Simulation summary

## Zr<sub>2</sub>Nb<sub>2</sub>Mn<sub>3</sub> in P6/mmm
r²SCAN results
energy of formation: -0.08 eV/atom

## Heusler Co<sub>2</sub>TiSn in Fm-3m
GGA-PBEsol results
energy of formation: -0.41 eV/atom
expt.: formation enthalpy = -154 kJ/mol, or -0.398 eV/atom (powder, 298 K, high-temperature direct synthesis calorimetry)

## CsNiO<sub>2</sub> in Cmce
r²SCAN results
volume: 18.8 Å³/atom

## Cs7KTl4Mn4Br12Cl12 in Cm
r2SCAN+rVV10 results
largest atomic moment: 4.25 μB
magnetisation: 0.00 T
lead of parallel spins over the best other order: -40 meV per magnetic atom

## LaAlZrO<sub>5</sub> in C2
r²SCAN results
energy of formation: -3.59 eV/atom

## SrGa<sub>2</sub>GeN<sub>4</sub> in P3<sub>1</sub>21
r²SCAN results
volume: 12.8 Å³/atom

## CaCu<sub>3</sub>O<sub>4</sub> in Pm-3n
r2SCAN+U results
bulk modulus: 166 GPa

## FeRhAl<sub>2</sub> in P4/mmm, double counting: fixed, bands: r2scan, kelvin: 600
r2SCAN+DMFT at 600 K with a fixed double counting, paramagnetic results
paramagnet's gap by DMFT: 0.0 eV

## orthorhombic BiSbSe<sub>3</sub> (2 0 1) surface
r2SCAN+rVV10 results
surface energy: 0.30 J/m2

## rock-salt VH in Fm-3m, (210) surface
r²SCAN results
work function: 3.72 eV

## KSr<sub>2</sub>Ti<sub>2</sub>OsO<sub>9</sub> in P4mm
r2SCAN+U results
shear modulus: 103 GPa
Young's modulus: 259 GPa

## SrYMgZr2N5 in R3m
HSE results
computed band gap: 1.53 eV

## Mg3MoN4 in P1
r²SCAN results
electronic permittivity by r2SCAN: 7.76

## Cs<sub>3</sub>TlI<sub>4</sub> in R-3m
r²SCAN results
density: 4.21 g/cm³
energy above competing phases: 12 meV/atom
cohesive energy: 2.66 eV/atom

## Ra<sub>2</sub>Ge in Fm-3m
r²SCAN results
volume: 46.9 Å³/atom

## La<sub>3</sub>Si<sub>3</sub>Sb in Immm
r²SCAN results
energy of formation: -0.90 eV/atom

## NbPd<sub>3</sub>Te<sub>3</sub> in P6<sub>3</sub>/mcm
r2SCAN+rVV10 results
energy of formation: -0.30 eV/atom

## Hg4Po3Te in Pm
r2SCAN+rVV10 results
energy of formation: 0.00 eV/atom

## YMn3AlGe in P-6m2, hexagonal
r²SCAN results
volume: 17.7 Å³/atom

## Zr<sub>5</sub>Ga<sub>2</sub>Sb<sub>2</sub> in Cmce
r²SCAN results
computed band gap: 0.00 eV

## Sn<sub>6</sub>(S<sub>6</sub>)(P<sub>2</sub>S<sub>6</sub>)<sub>6</sub> in P1
r2SCAN+rVV10 results
net moment: 0.00 μB/atom

## HfRu<sub>3</sub> (2 1 1) surface in Pm-3m
r²SCAN results
surface energy: 2.46 J/m2

## Na<sub>3</sub>Mg<sub>3</sub>Zr<sub>7</sub>NbN<sub>14</sub> in R3
GGA-PBEsol results
energy of formation: -1.35 eV/atom

## MgNH in P-3m1, no spin
r²SCAN results
density: 1.92 g/cm³
cohesive energy: 3.65 eV/atom

## Ni<sub>2</sub>Pd<sub>4</sub>Cu<sub>3</sub> in C2/m
r²SCAN results
density: 10.44 g/cm³
energy above competing phases: 51 meV/atom
cohesive energy: 4.19 eV/atom
states at Fermi level: 0.66 per eV per atom

## Ti<sub>2</sub>Mn<sub>3</sub>Al (1 1 0) surface in C2/m
r²SCAN results
surface energy: 1.80 J/m2

## BaP in Cmce
the learned potential PET-MAD, at its own relaxed structure and not DFT's results
volume in a learned potential, at its own relaxed structure: 34.68 Å³ per atom
formation energy in a learned potential, at its own relaxed structures: -1.231 eV per atom
energy above rivals in a learned potential, at its own relaxed structures: 35 meV per atom

## Ti<sub>2</sub>Mn<sub>2</sub>FeSn in P-3m1, double counting: fixed, bands: pbesol, kelvin: 600
PBEsol+DMFT at 600 K with a fixed double counting results
magnetic ions' share of the states at the poorer edge of the gap by DMFT, taken as 0 if there is no gap or a wide band sets it: 0.00 %

## Ag<sub>3</sub>NiPd<sub>6</sub>Se<sub>8</sub> in P1
r²SCAN results
energy of formation: -0.29 eV/atom

## SrW<sub>5</sub>Si<sub>3</sub> in Pmma
r²SCAN results
volume: 17.9 Å³/atom

## Cu<sub>2</sub>ZnMnIn<sub>2</sub>O<sub>6</sub> in Pm
r2SCAN+U results
shear modulus: 30 GPa
Young's modulus: 83 GPa

## MgZrSe3 in P21/m
r2SCAN+rVV10 results
density: 4.90 g/cm³
energy above competing phases: 31 meV/atom
cohesive energy: 4.68 eV/atom
states at Fermi level: 0.12 per eV per atom